Calculated properties

HgCaO2 (#166)
functional: DFT-r2SCAN
area-averaged γ of the equilibrium crystal shape (ECS): 0.48 J m⁻²
area fraction of the dominant facet family in the Wulff shape: 100 %
flatness of the crystal's equilibrium form: 1
crystal elongation from the Wulff construction: 2.14
energy of formation of a 5 nm nanocrystal: -1.837 eV/atom

CuLiSiS3 (#9)
functional: DFT-HSE06
calculated direct gap Eg^dir: 3.10 eV

CoSi4 (#123)
functional: DFT-r2SCAN
heat of formation: -0.1 eV/atom

HfMnO3 (#148)
functional: r2SCAN+U+rVV10
mass density: 7.73 g/cc
E_compound − E_competing phases: 42 meV per atom

spinel Sc2CdSe4, (100) facet
functional: r2SCAN+rVV10
remark: may be polar
E_surf: 0.8 J m⁻²

L12 Ag3Au (Pm-3m)
functional: DFT-r2SCAN
magnetic moment per atom: 0.0 μB per atom

HfSe3 (P21/m)
functional: rev-vdW-DF2
mass density: 7.36 g/cc
E_compound − E_competing phases: -23 meV per atom
density of states at the Fermi level: 0.09 per eV per atom

KGdC2O6 (#15)
functional: an estimate of Ce³⁺'s light (PBEsol ΔSCF and a learned potential's force constants, scaled to measurement)
remark: in a strongly distorted host
estimated photon energy of 5d → 4f emission from trivalent cerium: 3.48 eV